Calculated properties

[r2SCAN+D3(BJ)] trigonal Ti3S5O (space group P31m, trigonal): volume = 18.5 Å³ per atom
[WC] YNi (space group Pm-3m): volume = 18.5 Å³ per atom; vs expt.: YNi (Pnma): volume 20.34 Å³/atom (diffraction)
[DFT (PBEsol)] orthorhombic Li2GeSSe2 (space group Imm2, orthorhombic): volume = 21.8 Å³ per atom
[PET-OMAD-S (machine-learned potential)] trigonal strontium disilicide (SrSi2) (space group P-3m1, trigonal): volume = 22.6 Å³ per atom; vs expt.: SrSi2 (P4332): volume 23.26 Å³/atom (diffraction)
[OFR2] trigonal In4Al2PSb5 (space group P3m1, trigonal): volume = 31.0 Å³ per atom
[hybrid DFT (HSE06)] tetragonal ZrTiNi2Ge4 (zirconium titanium nickel germanide) (space group P4mm, tetragonal): volume = 15.2 Å³ per atom
[DFT (r2SCAN)] orthorhombic intermetallic La2Au4Zn3Cd (space group C222, orthorhombic): volume = 21.5 Å³ per atom
[LDA+SOC] tetragonal Cs2MgPbS4 (cesium magnesium lead sulfide) (space group I-42m, tetragonal): volume = 27.8 Å³ per atom
[MS1] monoclinic InGa2BAs2P2 (space group Cm, monoclinic): volume = 20.5 Å³ per atom
[DFT (PBEsol)] tetragonal intermetallic BaZnGaSn2 (space group I-4m2, tetragonal): volume = 26.1 Å³ per atom
[DFT (r2SCAN)] In4AlNSb4 (space group R3m): volume = 29.9 Å³ per atom
[DFT-LDA] cubic Ca6SnO8 (calcium tin oxide) (space group Fm-3m, cubic), external pressure of 1.5 GPa: volume = 13.6 Å³ per atom